PBEsol gives tetragonal HfTi3CN3 (P4mm, #99) a volume of 10.1 Å³/atom.
rVV10 predicts that monoclinic GaIn3As2NSb (Cm, #8) (remark: doubtful: it includes the strain energy of another functional's geometry) has an energy of formation of 0.08 eV/atom.
r2SCAN+SOC gives monoclinic Na3Fr2I2Br3 (C2/m, #12) an energy of formation of -1.81 eV/atom.
r2SCAN+SOC predicts that tetragonal Au-Cu compound Au5Cu (P4/mmm, #123) has a density of states within about 0.2 eV of the Fermi level of 0.303 states/eV per atom.
HSE06 predicts that rhombohedral SnGe2C (R3m, #160) has a lowest optical phonon at the zone centre (negative if imaginary) of 79.53 cm⁻¹.
PET-MAD-S 1.6 (machine-learned potential) predicts that hexagonal cesium lanthanum telluride CsLaTe2 (P6_3/mmc, #194) has a lowest optical phonon at the zone centre (negative if imaginary) of 26.41 cm⁻¹, a mean lattice thermal conductivity at 300 K of 1.421 W/(m K), a lattice thermal conductivity across the c axis at 300 K of 1.596 W/(m K), a lattice thermal conductivity along the c axis at 300 K of 1.071 W/(m K) and a mean lattice thermal conductivity at 300 K with a single isotope of each element of 1.427 W/(m K).
B3LYP+SOC predicts that hexagonal AlRbPH (P6_3mc, #186) (-3% equibiaxial strain in (0001)) has a computed band gap of 3.29 eV.
LC-ωPBE predicts that orthorhombic InHg2AgTe2Se2 (Fmm2, #42) has a computed band gap of 4.78 eV.
rev-vdW-DF2 gives rhombohedral platinum telluride PtTe (R-3m, #166) (-2.4% uniaxial strain parallel to [1-100]) a volume of 23.9 Å³/atom. As measured, unstrained PtTe (R-3m) has a volume of 22.65 Å³/atom (diffraction).
PBEsol gives ScInO3 (R-3) a static permittivity of 16.1.
PET-MAD-S 1.6 (machine-learned potential) predicts that monoclinic magnesium gold gallium selenide MgAuGaSe3 (Cm, #8) has a volume of 25.2 Å³/atom.
MACE-MPA-0 (machine-learned potential) gives monoclinic cesium rubidium lead iodide Cs3RbPb4I12 (Pm, #6) a shear modulus (Hill average) of 4.77 GPa, a Young's modulus (Hill average) of 12.36 GPa, a highest zone-centre vibration of the computed cell of 125.5 cm⁻¹, an energy of mixing from CsPbI3 and RbPbI3 in the Pnma structure of -0.106 meV/atom, a Poisson's ratio (Hill average) of 0.296 and a longitudinal speed of sound in a polycrystal of 1.834 km/s.
HSE06 gives GePtO4 (I41md) an energy of formation of -1.11 eV/atom.
PET-OMat-S (machine-learned potential) predicts that tetragonal CdGe4Te5 (I4/mmm, #139) has a volume of 27.5 Å³/atom.
r2SCAN predicts that tetragonal rubidium magnesium cesium fluoride RbMgCsF4 (I4mm, #107) has a mean electron mass of 0.50 m_e.
RS-DDH gives 3R-WSe2 (R3m) (+1% biaxial strain in the (0001) plane, other dimensions held) a computed band gap of 1.42 eV. As measured, unstrained WSe2 (layer-type, P63/mmc) has a band gap of 1.2 eV.